Calculated properties

ordered InAs0.8Sb0.2 (space group No. 119) by B3LYP → calculated smallest direct gap 0.200 eV
silicon(IV) oxide (space group No. 4), at 8 GPa by SCAN+rVV10 → calculated smallest direct gap 6.603 eV [experimental value: SiO2 (P42/mnm) at ambient pressure: optical gap = 8.75 eV (single crystal, 290 K, optical absorption threshold)]
Ru3Si (space group No. 225) by BLYP → net magnetic moment 0.4 μB per atom
wurtzite ZnS (space group P63mc), +1.2% uniaxial strain along [11-20] by LDA → energy relative to the unstrained cell 0.818 meV/atom, uniaxial stress, positive in tension 1.141 GPa